Calculated properties

rock-salt PbTe (Fm-3m), -0.5% biaxial strain in the (110) plane; DFT-LDA; calculated E<sub>g</sub>^dir 0.698 eV [experimental value: unstrained PbTe (rocksalt, Fm-3m): smallest direct gap = 0.32 eV (300 K)]
Nb<sub>2</sub>O<sub>5</sub> (Pmmn), biaxially strained by +2.25% in the (010) plane, cell otherwise fixed; HSE06@PBE; calculated E<sub>g</sub>^dir 4.956 eV [experimental value: unstrained Nb2O5 (orthorhombic T-phase, Pbam): band gap = 3.42 eV (powder, UV-vis spectroscopy)]
Pb2ZrTiO6 (I4/m); LDA+U; calculated E<sub>g</sub>^dir 2.289 eV
Sb<sub>4</sub>Se<sub>3</sub>S<sub>3</sub> (Pmn2<sub>1</sub>); PBE0@PBE; calculated E<sub>g</sub>^dir 2.009 eV [experimental value: Sb4Se3S3 (alloy, Pnma): band gap = 1.33 eV (nanostructure, optical absorption)]